[GGA-PBEsol] spinel MgO₄Ti₂, (110) in-plane biaxial strain of +2%: mean atomic volume = 10.9 Å3/atom
[HSE] alpha-PbO2-type GeO₂: theoretical E_gap = 4.06 eV; vs lab value: GeO2 (rutile, P42/mnm): band gap = 4.68 eV (10 K, optical absorption)
[r²SCAN] ordered Hg₀.₂₅Zn₀.₇₅S (Cm), under 1 GPa: lowest Γ-point phonon frequency excluding acoustic modes (imaginary reported as negative) = 29.14 cm⁻¹
[HSE] intermetallic MgZrCu (P4/nmm), constrained to the MgZrAg lattice: D(E) averaged from about 0.2 eV below to about 0.2 eV above EF = 0.347 states/eV per atom
[WC] double perovskite La₂LiNbO₆, under +4.5% shear between [001] and [010]: strain-induced change in total energy = 5.393 meV/atom, shear component of the stress tensor = 3.039 GPa
[MACE-MPA-0 (machine-learned potential)] stannite Cu₂GeS₄Zn (I4̄2m) (remark: without LO-TO splitting): highest-frequency Γ mode without LO–TO splitting = 333 cm⁻¹
[PBEsol+DMFT] ordered Hf₀.₂₅Zr₀.₅Ti₀.₂₅O₂ (Pm), (001) in-plane biaxial strain of +2%: theoretical E_gap = 4.81 eV
[GGA-PBEsol] GeMgP₂ (I4̄2d) (remark: doubtful): static dielectric constant = 12.1
[GGA-PBEsol] Ge₃SSeTe (Cm): E_form = -0.19 eV atom⁻¹
[MACE-MPA-0 (machine-learned potential)] AgCdLiS₄Si (I4̄): bulk modulus B0 = 45 GPa
[r²SCAN] zinc tungsten nitride (Zn₃WN₄) (I4̄2m), (100) in-plane biaxial strain of -3%: c lattice constant = 8.855 angstrom, theoretical density = 7.621 g/cc, average nearest-neighbor distance ⟨dNN⟩ = 1.926 angstrom, shortest N–neighbor distance in the first coordination shell = 1.872 angstrom, longest center-to-vertex distance in the N coordination polyhedron = 2.033 angstrom, strain component in the direction normal to (100) = 3.485 %
[WC] InAl2NP2 (I-4m2) (remark: doubtful: the gap is so narrow that the bands may be inverted): electron band mass = 0.07 m0
[rVV10] Cl₂FY (P6₃/mmc): mean atomic volume = 21.3 Å3/atom
[DSH] NaRhSSe (R3m): theoretical minimum vertical band gap = 2.190 eV
[PET-OMAD-S (machine-learned potential)] zinc iridium sulfide (ZnIr₂S₄) (Fd3̄m): Voigt–Reuss–Hill shear modulus = 52.00 GPa, E_VRH = 135.2 GPa, C11 = 179.7 GPa, C12 = 79.61 GPa, C44 = 53.34 GPa, Poisson's ratio from the Hill-averaged bulk and shear moduli = 0.300
[r²SCAN] intermetallic Rh₂Cu₃ (I4/mmm), under 4 GPa (remark: without LO-TO splitting): highest-frequency Γ mode without LO–TO splitting = 258 cm⁻¹